DFT results

DFT (r2SCAN) run on Nb₂Te [C2/m, No. 12] finished: density = 8.33 g/cm³, energy above competing phases = 33 meV/atom, cohesive energy = 5.36 eV/atom, states at Fermi level = 0.46 per eV per atom
DFT (r2SCAN) run on Gd₃ONSe₂ [C2/m, No. 12] finished: formation energy = -2.5 eV per atom
DFT (r2SCAN) run on LaGaSe₂ [Pm, No. 6] finished: net magnetic moment = 0.0 μB per atom
r2SCAN+rVV10 run on BiGa₂S₄ [P4/nnc, No. 126] finished: density = 4.71 g/cm³, energy above competing phases = -27 meV/atom, cohesive energy = 3.71 eV/atom
r2SCAN+rVV10 run on tetragonal AgGaS₂ finished: volume = 21 Å³ per atom [measured: volume 21.15 Å³/atom (diffraction)]
DFT (r2SCAN) run on ZrSnO4 [P2/c], temperature: 300 finished: lattice thermal conductivity along c at 300 K by the Boltzmann equation in r2SCAN = 13.40 W/(m K)
r2SCAN+rVV10 run on Cs2NaSbCl6 double perovskite [Fm-3m] finished: density = 3.40 g/cm³, energy above competing phases = -4 meV/atom, cohesive energy = 3.20 eV/atom
DFT (r2SCAN) run on Ba4LaO5 [I4/m], (130) surface finished: surface energy = 0.4 J/m²
DD-r2SCANH with spin-orbit coupling run on gamma-CuI [F-43m] finished: excess of the least direct gap over the band gap by DD-r2SCANH = 0.00 eV
hybrid DFT (HSE06) run on Gd₄Ga₂O₉ [P2₁/c, No. 14] finished: calculated least direct gap = 5.22 eV, density = 6.95 g/cm³, energy above competing phases = 15 meV/atom
perturbation theory (r2SCAN) run on Sc₃InS₆ [R3, No. 146] finished: electronic permittivity, as AMSET was given it = 7.6
perturbation theory (r2SCAN) run on Na₂Ga₂GeS₆ [Fdd2, No. 43] finished: electronic permittivity, as AMSET was given it = 4.4
r2SCAN+DMFT at 600 K with a fixed double counting, paramagnetic, with an assumed rate for phonons run on Hf₂TaMn₃ [P3̄m1, No. 164], double counting: fixed, bands: r2scan, kelvin: 600 (remark: with mostly assumed scattering) finished: resistivity at 600 K by DMFT = 24 μΩ cm, paramagnet's Seebeck coefficient at 600 K by DMFT = -1 μV/K
r2SCAN+rVV10 run on SrAl₂S₄ [Cccm, No. 66] finished: density = 2.75 g/cm³, energy above competing phases = 10 meV/atom, cohesive energy = 4.80 eV/atom
G0W0 from PBEsol run on TaCo₃Ga₂ [P3̄m1, No. 164], start: PBEsol finished: lifetime of electrons at 2 eV by G0W0 from PBEsol = 6.7 fs, inelastic mean free path of electrons at 2 eV by G0W0 from PBEsol = 2.0 nm, lifetime of holes at 2 eV by G0W0 from PBEsol = 4.1 fs, inelastic mean free path of holes at 2 eV by G0W0 from PBEsol = 0.6 nm, inelastic mean free path of electrons at 5 eV by G0W0 from PBEsol = 1.2 nm, ratio of majority to minority electrons' paths at 2 eV by G0W0 from PBEsol = 1.7
r2SCAN+rVV10 run on Li₂Sn₂S₃ [C2/m, No. 12] finished: density = 3.87 g/cm³, energy above competing phases = 45 meV/atom, cohesive energy = 3.67 eV/atom